Simulation summary

1. TiTa₂NbC₄ [Cm], -3% isotropic strain within the (010) plane: GGA-PBEsol a-axis lattice constant 10.04 Å, cell parameter along the b axis 3.180 Å, c-axis lattice parameter 5.239 Å, D_calc 11.11 g cm⁻³, average distance from each atom to its closest neighbor 2.122 Å, shortest Ti–X distance (X in the first shell) 2.111 Å
2. YAl₂N₃ [Immm]: MACE-MPA-0 (machine-learned potential) formation energy from the elements -1.15 eV per atom
3. ordered Cd₀.₅Zn₀.₅Te [P-4m2]: GGA-PBE effective mass of electrons 0.06 m_0
4. EuHoFeGe₂ [C2/m]: PBE+U formation energy from the elements -0.55 eV per atom
5. 2H-MoTe₂ [P6₃/mmc]: DFT-LDA effective mass of electrons 0.49 m_0
6. Ru₃ZrN₄ [C2/m]: PET-MAD-S 1.6 (machine-learned potential) formation energy from the elements -0.13 eV per atom
7. Y₈O₈STe₃ [P4/mmm], at a pressure of 8 GPa: PBE0@PBE theoretical VBM–CBM gap 2.76 eV
8. MgAu3 [Pm-3m]: EAM (force field) average volume per atom 17.6 Å^3/atom [measured: MgAu3 (Cmcm): volume = 16.92 Å³/atom (diffraction)]
9. orthorhombic perovskite KNbO₃: GGA-PBEsol formation energy from the elements -2.61 eV per atom [measured: formation enthalpy = -1336 kJ/mol (orthorhombic perovskite, powder, 298 K, oxide melt solution calorimetry with thermochemical cycle)]
10. ScPS₄ [I-4]: PET-OMAD-S (machine-learned potential) (remark: doubtful: it relaxed to a cell whose proportions differ from the given one's by over 8%; without LO-TO splitting) ω_max(Γ) 537 cm^-1
11. CuCrTiSe₄ [Ima2]: r2SCAN meta-GGA total magnetic moment per atom 0.43 μ_B/atom
12. Pb₂AlBiO₆ [Fm-3m], at a pressure of 8 GPa: GGA-PBEsol hole effective mass (harmonic mean over directions) 0.769 m_0
13. LuGaO₃ [P6₃/mmc], ε_[1-100] = -1.2%, uniaxial: MACE-MPA-0+D3(BJ) (machine-learned potential) (remark: without LO-TO splitting) ω_max(Γ) 680 cm^-1
14. Pd₂AgLi [Fm-3m], keeping the Pd₂AgCu lattice: r2SCAN meta-GGA theoretical VBM–CBM gap 0.00 eV
15. Ge2As2Te5 [P-3m1], +0.8% biaxial strain in the (0001) plane: DFT-LDA (remark: doubtful: the gap is so narrow that the bands may be crossed or inverted) theoretical VBM–CBM gap 0.06 eV
16. Ge₂SiC [P-4m2], -2% isotropic strain within the (100) plane: optB86b-vdW average volume per atom 16.1 Å^3/atom
17. Li₂AgAl [F-43m]: GGA-PBEsol average volume per atom 15.2 Å^3/atom [measured: volume = 16.00 Å³/atom (diffraction)]
18. CdSn₃O₄ [P4mm]: GGA-PBE (remark: doubtful: it includes the strain energy of another functional's geometry) formation energy from the elements -1.02 eV per atom
19. Cd₂ZnTe₃ [Imm2]: Stillinger-Weber (force field) bulk modulus B0 46 GPa
20. Mn₂FeNi [P4/mmm], -1.5% isotropic strain within the (100) plane: GGA-PBEsol c-axis lattice parameter 5.511 Å, D_calc 8.376 g cm⁻³, average distance from each atom to its closest neighbor 2.427 Å, shortest Ni–X distance (X in the first shell) 2.456 Å, distance from nickel to the furthest atom in its first coordination sphere 2.456 Å, strain component in the direction normal to (100) 2.064 %
21. InGaN2 [P3m1]: DFT-LDA average volume per atom 13.1 Å^3/atom
22. FeNiB2 [P21/m], -0.75% uniaxial strain along [100]: r2SCAN meta-GGA average DOS within approximately ±0.2 eV of the Fermi level 0.332 states/eV per atom
23. Cd₃S₂Te [P3m1]: SevenNet-0 (machine-learned potential) bulk modulus B0 42 GPa
24. ScInN2 [Cm]: MACE-MPA-0 (machine-learned potential) (remark: without LO-TO splitting) ω_max(Γ) 547 cm^-1
25. LuAlO3 [R3c], +1.6% biaxial strain in the (0001) plane: HSE06@PBE theoretical minimum direct band gap 6.684 eV
26. Mg₃P₂ [P-3m1], -0.5% isotropic strain within the (0001) plane: GGA-PBEsol average volume per atom 19.1 Å^3/atom [measured: unstrained Mg3P2 (Pn-3m): volume = 20.75 Å³/atom (diffraction)]
27. AuCo4In3 [P-6m2]: GGA-PBEsol average DOS within approximately ±0.2 eV of the Fermi level 1.129 states/eV per atom, degree of spin polarisation around EF -65.28 %, largest on-site spin moment 1.849 Bohr magnetons
28. Pb₃Ti₂SiO₉ [P4/mmm], at a pressure of 10 GPa: GGA-PBEsol a-axis lattice constant 3.821 Å, c-axis lattice parameter 11.26 Å, D_calc 8.989 g cm⁻³, average distance from each atom to its closest neighbor 2.019 Å, shortest Si–X distance (X in the first shell) 1.714 Å, distance from silicon to the furthest atom in its first coordination sphere 1.910 Å
29. CaV2O6 [C2/m], +1% uniaxial strain along [001]: r2SCAN meta-GGA theoretical minimum direct band gap 3.216 eV
30. Fe₃Pt₂Co₃ [P-4m2]: GGA-PBE total magnetic moment per atom 1.77 μ_B/atom
31. MgAg [P3m1]: DFT-LDA formation energy from the elements -0.08 eV per atom [measured: MgAg (Pm-3m): formation enthalpy = -36.9 kJ/mol (at 273 K, by solution calorimetry)]
32. Li2TaNbO6 [R3], +2.4% biaxial strain in the (0001) plane, other dimensions held: HSE06 hybrid DFT theoretical minimum direct band gap 4.958 eV